Experiment gives unstrained SmScSi (I4/mmm) a volume of 23.48 Å³/atom (diffraction).
Task: estimate the PBEsol result for SmScSi (#139) ((100) biaxial strain, ε = -2.4%).
Answer: V/N 22.8 Å³/atom

Q: What does MACE-MPA-0+D3(BJ) (machine-learned potential) give for LaHfNO2 (Pmma) (at 5 GPa)?
A: The V/N is 13.5 Å³/atom.

In experiments on ZrO2 (Fm-3m), the volume is 10.99 Å³/atom (diffraction).
Task: estimate the r2SCAN result for cubic ZrO2 (Fm-3m).
Answer: V/N 11.0 Å³/atom

When unstrained CrCoPt2 (P4/mmm) is measured, the volume is 13.66 Å³/atom (diffraction).
Q: What does HSE12s give for CrCoPt₂ (#123) ((001) biaxial strain, ε = +4.5%) (remark: doubtful: it relaxed to a cell whose proportions differ from the given one's by over 8%)?
A: The V/N is 14.7 Å³/atom.

Q: What does SevenNet-l3i5+D3(BJ) (machine-learned potential) give for CaSbO₃ (#148)?
A: The V/N is 13.7 Å³/atom.

Q: What does r2SCAN give for Fe₂CoAlC (#123) (remark: doubtful)?
A: The V/N is 10.8 Å³/atom.

In the lab, NaTiS2 (R-3m) shows a volume of 17.87 Å³/atom (diffraction).
Task: estimate the AM05 result for NaTiS2 (P-3m1).
Answer: V/N 17.8 Å³/atom

Measurements on InSb (F-43m) at ambient pressure find a volume of 33.98 Å³/atom (diffraction).
Task: estimate the WC result for NaCl-type indium antimonide (at 1 GPa).
Answer: V/N 27.4 Å³/atom

Q: What does TM give for KBr3 (R-3m)?
A: The V/N is 45.5 Å³/atom.

Experimentally, Al2O3 (R-3c) at ambient pressure has a volume of 8.50 Å³/atom (diffraction).
Q: What does rigid-ion Morse (force field) give for CaIrO3-type alumina (#63) (at 3 GPa)?
A: The V/N is 8.0 Å³/atom.

Task: estimate the PET-MAD-S 1.6 (machine-learned potential) result for HfTiCu (#129).
Answer: V/N 16.8 Å³/atom

Q: What does PBEsol give for Sc₃YN₂ (#194) (at 4 GPa)?
A: The V/N is 15.7 Å³/atom.

Task: estimate the r²SCAN+rVV10 result for TaNbNiAl (F-43m).
Answer: V/N 15.3 Å³/atom

Task: estimate the r2SCAN result for La₂PdNiSb₂ (#187).
Answer: V/N 24.7 Å³/atom

Experimentally, Al4CO4 (Cmc21) has a volume of 12.46 Å³/atom (diffraction).
Q: What does SevenNet-l3i5 (machine-learned potential) give for Al₄CO₄ (aluminum tetraoxycarbide) (#36)?
A: The V/N is 12.7 Å³/atom.

Q: What does PET-MAD-S 1.6 (machine-learned potential) give for ordered Al₀.₆₂₅Ga₀.₃₇₅N (#21) (uniaxially strained by -1.5% along [100])?
A: The V/N is 8.6 Å³/atom.

Q: What does r2SCAN give for Mg₃CdPbSeTe₄ (#8)?
A: The V/N is 35.0 Å³/atom.

In experiments on C5H5Br2N (Pca21) at ambient pressure, the volume is 13.59 Å³/atom (293 K, diffraction).
Q: What does optB86b-vdW give for C5H5Br2N (Pca21) (at 6 GPa)?
A: The V/N is 10.3 Å³/atom.

Task: estimate the PET-OMAD-S (machine-learned potential) result for HfTiGe (#129) ((110) biaxial strain, ε = +2%).
Answer: V/N 17.8 Å³/atom

Q: What does MACE-MPA-0 (machine-learned potential) give for RuPd₃Ge₂Si₂ (#99) ((001) biaxial strain, ε = +0.75%)?
A: The V/N is 14.9 Å³/atom.

Task: estimate the r2SCAN result for CsCoS₂ (#71).
Answer: V/N 29.2 Å³/atom

Task: estimate the r²SCAN+D3(BJ) result for C₅H₄N₂O₃Se₂ (#2) (at 6 GPa) (remark: doubtful: the cell isn't fully relaxed).
Answer: V/N 9.6 Å³/atom

In experiments on unstrained C5Cl3MnO5Sn (P21/c), the volume is 20.69 Å³/atom (diffraction).
Task: estimate the r²SCAN+rVV10 result for C₅Cl₃MnO₅Sn (#14) ((001) biaxial strain, ε = +2%).
Answer: V/N 19.4 Å³/atom

Task: estimate the r²SCAN+SOC result for HfZr₂CoNi₂Al₃ (#38) ((001) biaxial strain, ε = -1%).
Answer: V/N 15.5 Å³/atom

Task: estimate the PBEsol result for Pd₂Pt₄Ge₃ (#38) (uniaxially strained by +2% along [010]).
Answer: V/N 15.1 Å³/atom

Experiment gives Cu (Fm-3m) a volume of 11.81 Å³/atom (diffraction).
Task: estimate the SevenNet-l3i5 (machine-learned potential) result for Cu (copper).
Answer: V/N 11.8 Å³/atom

Q: What does PBEsol give for Co₃PdPt₂ (#38) (nonmagnetic calculation)?
A: The V/N is 12.5 Å³/atom.

Experimentally, Ni (Fm-3m) has a volume of 10.94 Å³/atom (293 K, diffraction).
Task: estimate the LDA result for Ni (nickel).
Answer: V/N 10.0 Å³/atom

Q: What does PBEsol give for Nb₃PbC (#63)?
A: The V/N is 16.6 Å³/atom.

Task: estimate the SOGGA result for BSb (boron antimonide) (#136).
Answer: V/N 18.7 Å³/atom

In experiments on Fe3Ge (P63/mmc), the volume is 12.21 Å³/atom (diffraction).
Task: estimate the mBEEF result for D03 Fe₃Ge (ferromagnetic order) (remark: doubtful).
Answer: V/N 11.6 Å³/atom

Task: estimate the PBEsol result for VNi (#221).
Answer: V/N 11.9 Å³/atom